Calculated properties

Neutral H at an interstitial site in 2H-WSe2 (24-site supercell, μ_W at the W-rich limit) was studied in PBE+D3(BJ), where its E_f equals 1.1 eV.
Within PBEsol, Sr2Pd4BiAsP2 (Amm2) is found to have an avg. distance from Bi to its 5 NNs of 2.787 Å.
The (100) surface of PtNiGe2 (Pmn21) (5.4 Å film) was studied in vdW-DF-cx, where its DOS near E_F (about ±0.4 eV) equals 0.526 states/eV per atom.
A neutral W vacancy defect (site 3 of 3) in TaW3Se8 (Pmm2) (24-atom supercell) was studied in PBE+D3(BJ), where its DOS near E_F (about ±0.4 eV) equals 0.278 states/eV per atom.
TiSn2Se6 (R-3) was studied in PBE+D3(BJ), where its cell length a equals 6.576 Å, its c-axis lattice parameter equals 17.22 Å, its density equals 5.864 g/cm³, its avg. NN distance r_NN equals 2.617 Å and its average spacing between adjacent layers equals 5.740 Å.
Mo substituting for W (site 3 of 4) in W4SSe7 (P3m1) (1 in 12) was studied in PBE+D3(BJ), where its cell length a equals 3.264 Å, its c-axis lattice parameter equals 25.41 Å, its average distance from the dopant site to its 6 nearest neighbors equals 2.481 Å and its ΔV_atom/V_atom equals -0.029 %.
A neutral S vacancy (next to 3 Nb) in NbMoS4 (P-6m2) (24-atom cell, from the pure elements) was studied in r2SCAN+rVV10, where its E_f equals 2.7 eV.
The (010) facet of InGaS3 (Cm) (film 7.7 angstroms in thickness) was studied in r2SCAN, where its E_vac − E_CBM equals 4.3 eV.
Within PBE+D3(BJ), a Sb atom occupying a Se lattice site in ordered InSe0.5S0.5 (P-6m2) (1 of 8 replaced) is found to have an energy of substitution of 2.1 eV.
Within r2SCAN, a neutral Mg vacancy defect in normal spinel MgAl2O4 (28-atom supercell) is found to have a cell spin magnetic moment of 2 μB and a max. atomic spin moment m_s of 0.423 μB.
Within PBEsol, ordered AlSb0.6As0.4 (Imm2) is found to have a cell length a of 4.225 Å, a lattice constant b of 21.10 Å, a c-axis lattice parameter of 5.966 Å, a density of 4.059 g/cm³, an avg. NN distance r_NN of 2.530 Å and an avg. distance from Sb to its 4 NNs of 2.652 Å.
An As atom occupying an O lattice site (site 4 of 6) in La3YO6 (P3m1) (1 of 18 replaced) was studied in HSE06@PBE, where its computed largest E_g near the Fermi energy equals 2.685 eV, its computed energy gap between occupied and unoccupied states equals 0.840 eV, its cell spin magnetic moment equals 1 μB and its max. atomic spin moment m_s equals 0.244 μB.
A Mg atom occupying an Ag lattice site in Pt2AgZn (P4/mmm) (1 of 8 replaced) was studied in PBE, where its energy of substitution equals -1.9 eV.
Within PET-OMAD-S (machine-learned potential), ordered InAl0.5Ga0.5S3 (R3) is found to have a heat of formation of -0.7 eV/atom.
A film with its surfaces parallel to the (110) planes of WGeSi (approximately 14 Å thick) was studied in LDA, where its D(E_F) equals 0.633 states/eV per atom.
Within HSE06, the (110) facet of LuNiP (F-43m) (film 4.1 angstroms in thickness) (remark: doubtful: the step to a band edge, which was taken from another method's bands, may not hold here) is found to have a computed VBM–CBM gap of 0.5 eV.
W2MoO9 (P-3m1) was studied in HSEsol, where its computed VBM–CBM gap equals 1.3 eV.
Within PBE, the (001) facet of MoCrSi2 (P21) (film 14.1 angstroms in thickness) is found to have an electron work function of 4.1 eV.
Within MACE-MPA-0+D3(BJ) (machine-learned potential), the (0001) facet of Y2O3 (R-3c) (film 10.1 angstroms in thickness) is found to have a surface energy γ of 1.7 J/m2. When Y2O3 (cubic, Ia-3) is measured, the mean surface energy is 1.66 J/m² (surface enthalpy).
Within PBE, the (100) facet of YTeF (P4/nmm) (film 12.2 angstroms in thickness) is found to have a surface energy γ of 0.4 J/m2.
InGaAl4P6 (P3m1) was studied in PBEsol, where its static dielectric constant equals 11.
The (110) surface of TiO2(B) (C2/m) (10.6 Å film) was studied in HSE06, where its computed smallest valence-to-conduction band gap at the same k-point equals 4.487 eV. In the lab, bulk TiO2 (anatase, I41/amd) shows a smallest direct gap of 3.98 eV (experiment quoted from earlier work).
The (100) surface of In2AlNSb2 (I-4m2) (8.2 Å film) was studied in LDA, where its DOS near E_F (about ±0.2 eV) equals 0.166 states/eV per atom.
SrCaNbTiO6 (Pmmm) was studied in r2SCAN+rVV10 (remark: doubtful: it includes the strain energy of another functional's geometry), where its Sr2NbTiO6–Ca2NbTiO6 mixing energy (P4/mmm endmembers as reference) equals 1.244 meV per atom.
A F atom occupying an O lattice site (site 3 of 4) in ordered Mg0.75Cd0.125Zn0.125O (P2/m) (doped with 12.5% fluorine) was studied in PBEsol, where its computed largest E_g near the Fermi energy equals 1.817 eV and its computed energy gap between occupied and unoccupied states equals 0.000 eV.
Within PBEsol, a S atom occupying a Se lattice site in CdHg2SeTe2 (P3m1) (1 of 4 replaced) is found to have a cell length a of 4.504 Å, a c-axis lattice parameter of 11.03 Å, an average distance from the dopant site to its 4 nearest neighbors of 2.613 Å and a ΔV_atom/V_atom of -0.956 %.
Within AM05, a neutral As antisite on the Cd site in ordered CdSnAs0.5P1.5 (C2) (32-atom supercell) is found to have a computed energy gap between occupied and unoccupied states of 0.000 eV.
Within PBEsol, Ba3SnTi2O9 (Cmm2) is found to have a computed largest E_g near the Fermi energy of 2.491 eV and a computed energy gap between occupied and unoccupied states of 2.491 eV.
A neutral Al vacancy defect (site 1 of 2) in gamma-AlH3 (48-site supercell, μ_H at the H-rich limit) was studied in PBE, where its E_f equals 3.9 eV.
Within PET-OMat-S (machine-learned potential), GeTe (Pnma) is found to have a volume of 28 A^3/atom. Experiment gives GeTe (Fm-3m) a volume of 26.81 Å³/atom (diffraction).
Within PBE, a Cl atom occupying a S lattice site in NiS (P-3m1) (1 of 18 replaced) is found to have a DOS near E_F (about ±0.4 eV) of 0.782 states/eV per atom.
RuNiSi4 (P4/mmm) was studied in MACE-MPA-0 (machine-learned potential) (remark: doubtful: it relaxed to a cell whose proportions differ from the given one's by over 8%), where its single-crystal elastic constant C44 equals 39.35 GPa.